Simulation summary

r2SCAN run on Au3Ge2Si3P6 [I-43m] finished: K0 = 92 GPa
r²SCAN, from the Fermi surface run on Nb2BaKO5F [P4/mmm] finished: directionally averaged Drude plasma energy = 3.92 eV
r2SCAN run on BeSiB2As4 [I-4] finished: volume = 16.2 Å³/atom
r²SCAN+U, with HSE06's ε∞ run on GaFe2Bi3O9 [Cc] finished: g33,max = 125.8 mV m/N, highest piezoelectric coupling k² for thickness-longitudinal vibration = 37.8 %, highest piezoelectric coupling k² for thickness-shear vibration = 61.2 %, largest ratio of the squared effective piezoelectric coefficient e31,f to the absolute permittivity = 59.4 GPa
r²SCAN+rVV10 run on AuBiTe [C2/c] finished: total magnetic moment per atom = 0.00 Bohr magnetons per atom
r2SCAN run on SnZnAg2S4 [I-4] finished: formation enthalpy = -0.50 eV atom⁻¹
HSE06 run on MgKHF2 [P2/m] finished: calculated band gap Eg = 6.65 eV
r2SCAN run on SrCa3Al3Si5 [Pmm2] finished: mass density = 2.68 g/cm^3, energy relative to competing phases = 50 meV/atom, cohesive energy per atom = 3.93 eV atom⁻¹, density of states at the Fermi level = 0.35 per eV per atom
r²SCAN+U run on TiHf2O6 [P4_2/mnm], temperature: 300 finished: phonon thermal conductivity in the c direction at 300 K from the BTE with r2SCAN+U force constants = 10.21 W/m·K
r2SCAN run on Ca2YCu3O6 [C2/m] finished: total magnetic moment per atom = 0.00 Bohr magnetons per atom
r²SCAN+rVV10 run on AlCuAgLiSe4 [I-4] finished: calculated band gap Eg = 0.00 eV
r2SCAN run on BaC3F [P-3m1] finished: 555 nm reflectivity contrast between light polarizations = 72 points
Boltzmann equation in r²SCAN+U run on Pd3Cu2O5 [Cccm], temperature: 300 (remark: without scattering by spins) finished: r2SCAN+U direction-averaged lattice thermal conductivity κL at 300 K = 51.7 W/m·K, lattice thermal conductivity along the least conductive direction at 300 K (BTE, r2SCAN+U) = 40.83 W/m·K, κ_lat anisotropy ratio (max/min) at 300 K from BTE calculations using r2SCAN with a Hubbard U correction = 1.43
r2SCAN run on α-KNO3 finished: volume = 15.5 Å³/atom; vs experiment: volume = 15.96 Å³/atom (298 K, diffraction)
isotropic Eliashberg theory in r²SCAN run on MoNb2Zr3C6 [R3m] finished: superconducting critical temperature Tc from the isotropic Eliashberg equations = 7.8 K
r2SCAN run on GaMg2Li [Fm-3m] finished: volume = 18.0 Å³/atom; vs experiment: volume = 17.72 Å³/atom (diffraction)
PBE0 run on RbScTi2O6 [R-3] finished: total magnetic moment per atom = 0.00 Bohr magnetons per atom
r2SCAN run on Be2GeO4 [I-4] finished: shear modulus = 91 GPa, Young's modulus (Y) = 226 GPa
r2SCAN run on ZrAsTe [Immm] finished: K0 = 69 GPa
r2SCAN run on InZr3N4 [Pm-3m] finished: formation enthalpy = -1.32 eV atom⁻¹
r2SCAN run on IrTc6Li [P-6m2] finished: formation enthalpy = -0.02 eV atom⁻¹
Boltzmann equation in PET-MAD, on a structure that the potential relaxed and DFT didn't run on ZnAg2SiTe4 [I-4], temperature: 300 finished: coherence fraction κC/κL at 300 K (MLIP, BTE) = 4.83 %, four-phonon scattering fraction for heat-carrying phonons at 300 K (BTE, MLIP) = 17.5 %, phonon mean free path at 50% cumulative lattice thermal conductivity at 300 K (BTE, machine-learning potential) = 76.9 nm, κ_lat (a axis, 300 K, MLIP-BTE) = 1.74 W/m·K, MLIP-based phonon thermal conductivity in the b direction at 300 K from Boltzmann transport theory = 1.74 W/m·K, lattice thermal conductivity along the c axis at 300 K (BTE, MLIP) = 1.67 W/m·K
r²SCAN+rVV10 run on wurtzite MgTe(10-10) [P6_3mc] finished: surface energy = 0.43 J m⁻²
r²SCAN+rVV10 run on TcMo2(11-20) [P-3m1] finished: work function = 4.75 eV